First-principles data

1. Mo2O8W (space group #12): HSE06 calculated lowest direct bandgap 0.55 eV
2. NbO6TaZn (space group #18): r²SCAN average Bader charge of Zn 1.45 e, average Bader charge of Ta 3.00 e, average Bader charge of Nb 2.85 e, average Bader charge of O -1.22 e
3. CNSb2Ti4 (space group #164): r²SCAN ρλ along the worst axis 23.5 ×10⁻¹⁶ Ω m²
4. GaNa3O8P2 (space group #2): HSE06 calculated lowest direct bandgap 6.24 eV, calculated band gap with SOC 6.21 eV
5. AsCaMgPSr (space group #36): r2SCAN+rVV10 effective hole mass along the crystallographic c axis 0.30 m_e, mh* (∥ a) 1.3 m_e, effective mass of holes in the b direction 1.7 m_e
6. AuCuPd (space group #63): r²SCAN imaginary part of the interband dielectric function at 0.5 eV 28, imaginary part of the interband dielectric function at 0.75 eV 18, imaginary part of the interband dielectric function at 1 eV 21, imaginary part of the interband dielectric function at 1.25 eV 23, imaginary part of the interband dielectric function at 1.5 eV 21, imaginary part of the interband dielectric function at 2 eV 16
7. HO24P7Ta2Tl2 (space group #11): r²SCAN atomic volume 14 Å³/atom; vs expt.: volume 14.17 Å³/atom (diffraction)
8. TiNb2Ga (space group P4/mmm): r²SCAN number of 4p electrons per gallium atom in filled states 2.5, occupied Ga 4p band center relative to the Fermi level -2.60 eV
9. Li4NiO6Ru (space group #5): r2SCAN+U stiffness matrix element C44 54.5 GPa, stiffness matrix element C55 56.2 GPa, stiffness matrix element C66 84.4 GPa, stiffness matrix element C15 17.9 GPa, stiffness matrix element C25 -11.9 GPa, stiffness matrix element C35 4.0 GPa
10. C3HAg2N3O3 (space group #15): r2SCAN+rVV10 shifted to the HSE06 gap n∞ 1.98, high-frequency relative permittivity 3.92, refractive index at 589 nm 2.04, double refraction at long wavelengths 0.307, optical anisotropy Δn (589 nm) 0.318, νd 23
11. AgCl5CsPu (space group #15): r2SCAN+rVV10 shifted to the HSE06 gap refractive index n at 18° from [100] (λ = 589 nm) 1.69, principal index of refraction at λ = 589 nm with vibration direction 35° from c 1.72, b-axis refractive index at 589 nm 1.72
12. potassium aluminum tetrafluoride (space group #11): r²SCAN me* (DOS) 0.57 m_e, effective density of states in the conduction band at room temperature 1.1e+19 cm⁻³, splitting between the lowest and second-lowest conduction bands 2.02 eV, mh 8.0 m_e, valence band DOS mass 15 m_e, effective density of states for holes at room temperature 1.4e+21 cm⁻³
13. NO2PaRa (space group #123): r2SCAN shifted to the HSE06 gap + spin-orbit coupling lowest photon energy with direct absorption coefficient α_dir ≥ 1 μm⁻¹ 3.95 eV, calculated blueshift of the absorption onset from the bandgap 0.99 eV, lowest photon energy with direct absorption coefficient α_dir ≥ 10 μm⁻¹ 4.36 eV, direct optical absorption coefficient α at λ = 589 nm 0.00 per μm, ideal solar cell efficiency η (thickness L = 0.5 μm, direct absorption) 0.6 %
14. rubidium iron molybdate (space group #147): r2SCAN+U splitting between the top valence band and the next same-spin band 0.01 eV
15. AuPaCl6 (space group P-1): r2SCAN+rVV10 E above hull 24 meV atom⁻¹, energy of cohesion 3.99 eV per atom, volumetric mass density 4.74 g/cm³, formation enthalpy with spin-orbit coupling -1.673 eV per atom
16. BF9Ge3 (space group #14): HSE06 calculated lowest direct bandgap 6.39 eV, calculated band gap with SOC 6.34 eV
17. CoNbRbSe3 (space group #11): r²SCAN closest Co–Se contact distance 2.37 Å, closest Nb–Se contact distance 2.54 Å, closest Rb–Se contact distance 3.36 Å
18. Ni3RhSi2 (space group Pmc21): r²SCAN D(EF) 0.29 per eV per atom
19. HfMnTa (space group #107): r²SCAN plasma energy 4.74 eV, vF,rms 4.06 ×10⁵ m/s, ρλ 9.73 ×10⁻¹⁶ Ω m², minimum plasma energy ħω_p 3.64 eV, plasma frequency along the direction where it is highest 5.20 eV, ρλ along the most favorable axis 7.88 ×10⁻¹⁶ Ω m²
20. Sr2GaCmO5 (space group #69): r²SCAN Cm-site μ_spin magnitude (incl. SO coupling) 6.17 μB
21. TiV6W (space group #38): r²SCAN stiffness matrix element C44 53.6 GPa, stiffness matrix element C55 48.5 GPa, stiffness matrix element C66 67.5 GPa
22. InNSr2Zn (space group #11): r2SCAN+rVV10 N_4d(EF) of Sr in states/(eV·Sr atom) 0.20, N_3d(EF) of Zn in states/(eV·Zn atom) 0.014, N_5s(EF) of In in states/(eV·In atom) 0.032, N_5p(EF) of In in states/(eV·In atom) 0.94, N_2p(EF) of N in states/(eV·N atom) 0.11
23. FeIrNb (space group #74): r²SCAN B0 238 GPa
24. C14H14O2Se2 (space group #2): r2SCAN+rVV10 ΔE(VB1–VB2) 0.14 eV